DFT results

At the G₀W₀@r2SCAN (with r2SCAN's spin-orbit coupling added) level, Li<sub>2</sub>PdO<sub>3</sub> (lithium palladium oxide) [C2/m] shows a calculated spin-orbit-corrected G0W0 minimum direct gap of 3.23 eV and a lowest direct bandgap relative to the fundamental bandgap (one-shot GW with spin-orbit interaction) of 0.09 eV.
At the r2SCAN+rVV10 level, La2CuCoO6 [R-3] shows a highest magnetic moment on any atom of 2.49 μ_B.
At the DFT (r2SCAN) level, K<sub>2</sub>PtP<sub>2</sub> (potassium platinum phosphide) [Cmcm] shows a V/N of 24.6 Å³ per atom.
At the DFT (r2SCAN) level, LiVSe<sub>2</sub> (lithium vanadium selenide) [P-3m1] shows an E<sub>form</sub> of -1.16 eV atom⁻¹.
According to r2SCAN+rVV10, LiAgIn<sub>2</sub>Se<sub>4</sub> (lithium silver indium selenide) [I-4] has a calculated lowest direct bandgap of 1.27 eV.
At the DFT (r2SCAN) level, CrB-type YbSi [Cmcm] shows a bulk elastic modulus of 68 GPa.
At the DFT (r2SCAN) level, LiMgAlF6 [P42nm] shows an E<sub>form</sub> of -3.72 eV atom⁻¹.
According to r2SCAN+rVV10, KNaSi8 [P3m1] has an E<sub>form</sub> of 0.04 eV atom⁻¹.
In experiments on RbCoO2 (orthorhombic, Pbca), the density is 4.46 g/cm³ (powder, directly measured, not X-ray density). According to r2SCAN+U, RbCoO<sub>2</sub> (rubidium cobalt oxide) [Pna2<sub>1</sub>] has a D<sub>calc</sub> of 4.43 g/cm^3 and a ΔE vs. competing phases of 7 meV per atom.
At the hybrid DFT (HSE06) level, HeCdV2O6 [C2/m, #12] shows a calculated lowest direct bandgap of 4.14 eV.
At the r2SCAN+U level, Ni<sub>3</sub>PdO<sub>4</sub> (nickel palladium oxide) [Pm-3m] shows a D<sub>calc</sub> of 7.28 g/cm^3 and a ΔE vs. competing phases of 167 meV per atom.
According to DFT (r2SCAN), LaScF<sub>6</sub> (lanthanum scandium fluoride) [C2] has a D<sub>calc</sub> of 4.78 g/cm^3, a ΔE vs. competing phases of 84 meV per atom and an E<sub>coh</sub> of 5.95 eV atom⁻¹.
At the r2SCAN+rVV10 level, CsCdAuO<sub>2</sub> (cesium cadmium gold oxide) [Cmme] shows a calculated energy gap of 1.82 eV.
At the hybrid DFT (HSE06) level, Lu<sub>2</sub>Hf<sub>2</sub>O<sub>7</sub> (lutetium hafnium oxide) [Cmmm] shows a V/N of 12.6 Å³ per atom.
According to DFT (PBEsol), PrAg4Zn [R3m] has a V/N of 18.9 Å³ per atom.
As measured, NiS (R3m) has a volume of 14.02 Å³/atom (diffraction). At the DFT (PBE) level, NiS [P42/m] shows a V/N of 14.7 Å³ per atom.
According to PBEsol+DMFT at 600 K, Mn2O(SO4) [I41/amd] (double counting: following, kelvin: 600) has a proportion of states on the magnetic ions at the poorer edge of the DMFT band gap, defined as 0 if the gap is absent or set by a broad band of 0.0 %.
At the hybrid DFT (HSE06) level, BaThO<sub>3</sub> (barium thorium oxide) [I4/mcm] shows a calculated lowest direct bandgap of 5.07 eV.
According to DFT (r2SCAN), L21 Ru<sub>2</sub>TiSi has a D<sub>calc</sub> of 8.72 g/cm^3 and an E<sub>coh</sub> of 6.45 eV atom⁻¹.
According to DFT (r2SCAN), LaRuGe3 [I4mm] has a shear modulus of 52.5 GPa and a Young's modulus of elasticity of 135 GPa.
At the r2SCAN+rVV10 level, Ba<sub>2</sub>AsP<sub>5</sub> [P1] shows an E<sub>form</sub> of -0.83 eV atom⁻¹.
At the r2SCAN+rVV10 level, RbCu2AuTe2 [C2/m, #12] shows a bulk elastic modulus of 37 GPa.
At the DFT (r2SCAN) level, KRhTe<sub>2</sub> (potassium rhodium telluride) [R3m] shows a calculated lowest direct bandgap of 0.99 eV.
At the r2SCAN+rVV10 level, Si(NH<sub>3</sub>)H<sub>4</sub> [Cm] shows an E<sub>form</sub> of -0.14 eV atom⁻¹.
According to DFT (PBE), intermetallic LiRhBe<sub>4</sub> [F-43m] has a shear modulus of 55 GPa and a Young's modulus of elasticity of 144 GPa.
At the DFT (r2SCAN) level, the intermetallic LaMgAl (201) surface [Pnma] shows a specific surface energy of 0.97 J/m².
According to DFT (r2SCAN), orthorhombic perovskite BaPuO<sub>3</sub> (remark: the magnetic order is undecided) has a net spin moment of 0.80 μB/atom.
According to G0W0 with the Bethe-Salpeter equation (from r2SCAN), K<sub>2</sub>Li<sub>4</sub>S<sub>3</sub> (potassium lithium sulfide) [I4/mmm] has a calculated optical bandgap at the G0W0/BSE level of 5.04 eV, a lowest direct excitonic transition energy from G₀W₀ and the Bethe–Salpeter equation of 5.07 eV and a calculated E<sub>b</sub> of the optical-gap exciton of 0.47 eV.
According to DFT (PBE), rock-salt ScC has a V/N of 12.8 Å³ per atom.
According to DFT (PBE), PdPtSi (palladium platinum silicide) [P-62m] has a bulk elastic modulus of 196 GPa.
According to r2SCAN+rVV10, MnPtF<sub>6</sub> (manganese platinum fluoride) [R-3] has a highest magnetic moment on any atom of 4.07 μ_B, a μ_0M_s of 0.00 T and a ferromagnetic stabilization energy relative to the lowest competing magnetic order of -12 meV per magnetic atom.
According to DFT (PBE), NbMo<sub>4</sub>Si<sub>3</sub> (niobium molybdenum silicide) [C2/m] has a D<sub>calc</sub> of 7.90 g/cm^3, a ΔE vs. competing phases of -6 meV per atom, an E<sub>coh</sub> of 6.20 eV atom⁻¹ and an electronic density of states at the Fermi level N(E<sub>F</sub>) of 0.51 per eV per atom.